Calculated properties

orthorhombic Fe3RhIr2 in Cmmm by r2SCAN => shear modulus 93.2 GPa, elastic modulus (E) 248 GPa, Poisson's ratio ν 0.33, theoretical density 13.6 g/cm³, hydrostatic bulk modulus 243 GPa, A^U 2.4
tetragonal Sc2HfPd in P4/mmm by r2SCAN => shear modulus 39.4 GPa, elastic modulus (E) 104 GPa, Poisson's ratio ν 0.31, theoretical density 7.62 g/cm³, hydrostatic bulk modulus 91.1 GPa, A^U 0.44
HoCoC2 in Amm2 by r2SCAN => shear modulus 106 GPa, elastic modulus (E) 267 GPa, Poisson's ratio ν 0.26, theoretical density 8.80 g/cm³, hydrostatic bulk modulus 176 GPa, A^U 0.45
Co2Fe3P6TeO24 in P1 by r2SCAN+U => shear modulus 51.7 GPa, elastic modulus (E) 135 GPa, Poisson's ratio ν 0.31, theoretical density 3.70 g/cm³, hydrostatic bulk modulus 114 GPa, A^U 0.19
cubic Hf3Pt3Sb4 in I-43d by r2SCAN => shear modulus 53.7 GPa, elastic modulus (E) 143 GPa, Poisson's ratio ν 0.33, theoretical density 12.8 g/cm³, hydrostatic bulk modulus 142 GPa, A^U 0.10
Ti5MoRu4 in P4/mmm by r2SCAN => shear modulus 96.1 GPa, elastic modulus (E) 251 GPa, Poisson's ratio ν 0.31, theoretical density 8.37 g/cm³, hydrostatic bulk modulus 218 GPa, A^U 0.31
monoclinic YbP5 in P21/m by r2SCAN => shear modulus 36.0 GPa, elastic modulus (E) 87.6 GPa, Poisson's ratio ν 0.22, theoretical density 4.51 g/cm³, hydrostatic bulk modulus 45.5 GPa, A^U 1.3
rhombohedral Sr3YCoO6 in R-3c by r2SCAN+U => shear modulus 73.9 GPa, elastic modulus (E) 185 GPa, Poisson's ratio ν 0.25, theoretical density 5.58 g/cm³, hydrostatic bulk modulus 121 GPa, A^U 0.25
monoclinic LiAuF4 in C2/c by r2SCAN => shear modulus 17.0 GPa, elastic modulus (E) 43.2 GPa, Poisson's ratio ν 0.27, theoretical density 6.05 g/cm³, hydrostatic bulk modulus 26.3 GPa, A^U 2.1
hexagonal Hf3Pt2AuZn3 in P-62m by r2SCAN => shear modulus 58.4 GPa, elastic modulus (E) 156 GPa, Poisson's ratio ν 0.34, theoretical density 14.1 g/cm³, hydrostatic bulk modulus 157 GPa, A^U 1.1
orthorhombic NbCo6Al5 in Cmmm by r2SCAN => shear modulus 114 GPa, elastic modulus (E) 282 GPa, Poisson's ratio ν 0.24, theoretical density 6.69 g/cm³, hydrostatic bulk modulus 178 GPa, A^U 0.25
triclinic C16H18Cu3N2O18P4 in P-1 by r2SCAN+rVV10 => shear modulus 14.8 GPa, elastic modulus (E) 38.1 GPa, Poisson's ratio ν 0.29, theoretical density 2.36 g/cm³, hydrostatic bulk modulus 21.5 GPa, A^U 7.0
tetragonal Cu2ZnSnS4 in P-42c by r2SCAN => shear modulus 32.0 GPa, elastic modulus (E) 84.4 GPa, Poisson's ratio ν 0.32, theoretical density 4.60 g/cm³, hydrostatic bulk modulus 77.2 GPa, A^U 0.92; vs measured: Cu2ZnSnS4 (ordered kesterite, I-4): bulk modulus 74 GPa (300 K, high-pressure powder XRD); Cu2ZnSnS4 (tetragonal, I-4): density 4.49 g/cm³
La3AuSnSe7 in P63 by r2SCAN+rVV10 => shear modulus 28.8 GPa, elastic modulus (E) 73.9 GPa, Poisson's ratio ν 0.28, theoretical density 6.71 g/cm³, hydrostatic bulk modulus 57.0 GPa, A^U 0.10
orthorhombic Sc5MnIr6 in Immm by r2SCAN => shear modulus 82.4 GPa, elastic modulus (E) 215 GPa, Poisson's ratio ν 0.30, theoretical density 12.3 g/cm³, hydrostatic bulk modulus 183 GPa, A^U 0.16
monoclinic C14H18N2O5Zn in C2/c by r2SCAN+rVV10 => shear modulus 12.6 GPa, elastic modulus (E) 33.5 GPa, Poisson's ratio ν 0.34, theoretical density 1.89 g/cm³, hydrostatic bulk modulus 31.4 GPa, A^U 2.9